First-principles data

Formula & Space group & Theory & Result & experimental value \\
\hline
chalcopyrite AlAgSe$_2$ & I$\bar{4}$2d & DFT-HSE06 & computed min. direct gap 2.32 eV; computed energy gap including spin-orbit interaction 2.28 eV & band gap = 2.55 eV, band gap = 2.55 eV (chalcopyrite) \\
InAl$_2$N$_3$ (indium aluminum nitride) & P6$_3$mc & DFT-HSE06 & computed min. direct gap 2.47 eV; computed energy gap including spin-orbit interaction 2.46 eV & - \\
InAl3Te4 & P63mc & DFT-HSE06 & computed min. direct gap 2.00 eV & - \\
BiLiGe$_3$Te$_5$ & R3m & DFT-HSE06 & computed min. direct gap 1.31 eV & - \\